- PbCdSeTe in P-4m2, on the lattice of HgCdSeTe: DFT (PBEsol) calculated minimum direct energy gap 0.313 eV
- BaHfAs₂O₈ in P3̄m1: HSE06 hybrid DFT mean atomic volume 16.3 Å³ per atom
- MnFe₈Pd₂Ni in Pmm2: HISS calculated energy gap 0.00 eV
- CuSi₂ in Fm3̄m: DFT (PBEsol) lowest optical phonon frequency at Γ (imaginary shown as negative) 230.4 cm⁻¹
- TeAsI in C2: rev-vdW-DF2 E − E(P21/m ordering) 79.26 meV atom⁻¹
- Hf₃Co in Cmcm: PET-OMat-S (machine-learned potential) formation energy -0.23 eV atom⁻¹
- Ge₃SiC₄ in P6̄m2, uniaxially strained by +2% along [112̄0], zero transverse strain: rev-vdW-DF2 reciprocal of the direction-averaged inverse hole effective mass 0.590 m₀, strain energy per atom 8.292 meV atom⁻¹, uniaxial normal stress (compression negative) 8.653 GPa
- Ni₂CuIn₂ in P3m1: PET-OMat-S (machine-learned potential) mean atomic volume 16.4 Å³ per atom
- hcp cadmium, under 3 GPa pressure: optB88-vdW density of states N(E) averaged over approximately EF ± 0.2 eV 0.298 states/eV per atom
- Ti₂Nb₄Ni₉ in C2/m: DFT (PBEsol) lowest optical phonon frequency at Γ (imaginary shown as negative) 101.3 cm⁻¹
- FeIr2Al4 in I4/mmm, on the lattice of FeCo2Al4: vdW-DF density of states N(E) averaged over approximately EF ± 0.2 eV 0.239 states/eV per atom, largest on-site spin moment 0.000 Bohr magnetons
- Pd₂In₃ in P3̄m1, (0001)-plane biaxial strain: -2.4%: r2SCAN meta-GGA optical reflectance for 589 nm light 59.17 %, index of refraction at 589 nm 2.606, k (589 nm) 3.539, index of refraction at 193 nm 1.181, k (193 nm) 1.858
- RbBrCl₂ in R3̄m, (0001)-plane biaxial strain: -2%: HSE06 hybrid DFT calculated minimum direct energy gap 4.073 eV, reciprocal of the direction-averaged inverse hole effective mass 2.195 m₀, strain energy per atom 2.343 meV atom⁻¹, mean in-plane normal stress in the tension-positive convention -0.528 GPa
- Mg2PN3 in Cmc21, -2.4% biaxial strain in the (100) plane: HSE06 hybrid DFT mean atomic volume 10.4 Å³ per atom [measured: unstrained Mg2PN3 (Cmc21): volume = 10.87 Å³/atom (diffraction)]
- Al3BP3Sb in Amm2: MACE-MPA-0 (machine-learned potential) formation energy -0.32 eV atom⁻¹
- IrAu₇ in Fm3̄m: r2SCAN meta-GGA formation energy 0.17 eV atom⁻¹
- MgCdAgInS₄ in Cm, +3.6% [001]/[010] shear strain: r2SCAN meta-GGA mean NN distance 2.458 Å, distance from magnesium to the closest atom in its first coordination shell 2.402 Å, longest Mg bond length in the first coordination shell 2.514 Å
- CsTl₂NbSe₄ in I4̄2m: r2SCAN meta-GGA formation energy -0.94 eV atom⁻¹
- SrInVF6 in P312: HSE06 hybrid DFT calculated energy gap 3.49 eV
- IrRu₄Ag in P3m1, at the lattice parameters of IrCo₄Ag: HISS calculated energy gap 0.00 eV
- K₂LiMnH₆ in P3̄m1: MS-B86bl mean atomic volume 14.5 Å³ per atom
- ZrGeO₄ (zirconium germanate) in I4₁/amd, at the lattice parameters of UGeO₄: HSE06 hybrid DFT calculated minimum direct energy gap 5.354 eV
- VMoB2 in Amm2: DFT (PBEsol) mean atomic volume 9.5 Å³ per atom
- MgHg₂Be₂Se₅ in I4̄m2: PET-OMAD-S (machine-learned potential) bulk modulus B0 58 GPa